formula, space group, system, functional, IP [eV], measured
BiTaTe4, Pmn21, "(100) surface, 5.8 Å film", PBEsol, 4.79, -
rutile SnO2, P42/mnm, "(001) surface, 8.0 Å film", PBE+D3, 6.43, SnO2 (P42/mnm): ionisation energy = 7.9 eV (valence band maximum relative to vacuum)
pyrite-type RuS2(001) surface, -, 11.2 Å film, LDA, 5.27, -
Al3AsIn2Sb4(11-20) surface, R3m, 6.7 Å film, PBE+D3(BJ), 4.88, -
S2Sn(001) surface, Fd-3m, 13.2 Å film, PBE0@PBE, 7.03, "S2Sn (2H polytype, hexagonal layered, P-3m1): ionisation energy = 6.44 eV (single crystal, (001) face, 300 K, XPS valence band and secondary electron cut-off)"
CO2Ti2(100) surface, I-4m2, 9.8 Å film, PBE, 4.34, -
Hf2S4Te2Zr, -, "neutral Zr antisite on the Hf site in a sheet, 36-atom cell", PBE, 5.52, -
B2NP, R3m, "(11-20) surface, 7.2 Å film", PBE, 4.83, -